Task: estimate the r²SCAN result for Co$_2$FeGe (P4/mmm, tetragonal).
Answer: number of electrons in occupied 3d states per Co atom 7.9, barycentre of the filled part of the Co 3d band referenced to the Fermi energy -2.63 eV, number of electrons in occupied 3d states per Fe atom 6.6, barycentre of the filled part of the Fe 3d band referenced to the Fermi energy -3.68 eV, number of electrons in occupied 4s states per Ge atom 1.5 and barycentre of the filled part of the Ge 4s band referenced to the Fermi energy -9.86 eV

Task: estimate the r²SCAN+rVV10 result for C8H9CoNO6 (#2).
Answer: average Bader volume per N atom 11.9 Å^3, average Bader volume per H atom 3.3 Å^3, average Bader volume per Co atom 9.8 Å^3, average Bader volume per C atom 8.9 Å^3 and average Bader volume per O atom 16.3 Å^3

Task: estimate the r²SCAN+rVV10 result for Au3NbTe4 (P-43m).
Answer: bulk modulus K 34 GPa

Q: What does r²SCAN give for LaAlSi (I4$_1$md, tetragonal)?
A: The unscreened intraband plasma energy is 1.55 eV, the smallest eigenvalue of the unscreened plasma frequency tensor is 1.41 eV, the lowest bulk plasmon energy is 13.94 eV, the plasmonic figure of merit −ε′/ε″ at 633 nm is 0.07, the solar-weighted absorptance of an optically thick sample is 47 % and the luminous transmittance of a 10 nm thick film is 32 %.
Experiment gives it a plasma energy of 1.49 eV (single crystal, 295 K, infrared reflectivity).

Q: What does r²SCAN give for BaBiO$_2$(NO$_3$) (Cm, monoclinic)?
A: The heat of formation is -1.49 eV per atom.

Task: estimate the r²SCAN result for CaPtGa (P6$_3$/mmc, hexagonal).
Answer: heat of formation -0.93 eV per atom

Task: estimate the r²SCAN+rVV10 result for Tl$_2$GeTeO$_6$ (R3, rhombohedral).
Answer: distance between the nearest germanium and oxygen atoms 1.90 Å, distance between the nearest tellurium and oxygen atoms 1.93 Å and distance between the nearest thallium and oxygen atoms 2.51 Å

Task: estimate the r²SCAN+rVV10 result for C$_{11}$H$_{12}$N$_4$S$_2$ (P$\bar{1}$, triclinic).
Answer: computed E$_g$^dir 2.21 eV